Computed values

formula	symmetry	system	theory	remark	result	lab value
LiH<sub>3</sub>O<sub>2</sub>	C2/m, #12	+1.5% biaxial strain in the (001) plane	HSE06+D3	-	calculated E<sub>g</sub> 6.8 eV	-
Fe3CoNi8	C2/m	-	MEAM (force field)	-	lowest zone-center optical phonon frequency (negative if imaginary) 128.5 cm⁻¹	-
Te	C2/c, #15	-	HSE06+D3(BJ)	-	calculated smallest valence-to-conduction band gap at the same k-point 1.131 eV	Te (P3221): band gap = 0.33 eV
Ag2SnSTe2	P3m1	on the lattice of In2SnSTe2	r2SCAN	-	calculated E<sub>g</sub> 0.0 eV	-
C<sub>10</sub>H<sub>8</sub>FNO<sub>2</sub>S	P-1, #2	-	LDA	doubtful	average electron effective mass 4.71 mₑ	-
C<sub>6</sub>H<sub>8</sub>Br<sub>2</sub>N<sub>2</sub>Ni	P2/c, #13	-	LDA	-	average electron effective mass 1.94 mₑ	-
SC16 AlAs	-	-	r2SCAN	-	Poisson's ratio (Voigt–Reuss–Hill average) 0.221; calculated Vickers hardness (empirical relation) 7.624 GPa; longitudinal sound velocity v<sub>l</sub> (polycrystalline) 5.936 km s⁻¹; S-wave velocity of the polycrystalline material 3.552 km s⁻¹; Debye temperature Θ<sub>D</sub> from the average sound velocity 423.2 K	AlAs (F-43m): Knoop hardness = 5 GPa, longitudinal speed of sound = 5.7 km/s (approximate, derived from GaAs/AlAs superlattice line frequencies with elastic model, along growth axis, Raman folded acoustic phonons); AlAs (sphalerite, F-43m): Debye temperature = 417 K; AlAs (zincblende, F-43m): Poisson's ratio = 0.26
V<sub>2</sub>Zr<sub>4</sub>Ge<sub>5</sub>	Ibam, #72	-	PET-OMat-S (machine-learned potential)	-	lowest zone-center optical phonon frequency (negative if imaginary) 77.49 cm⁻¹	-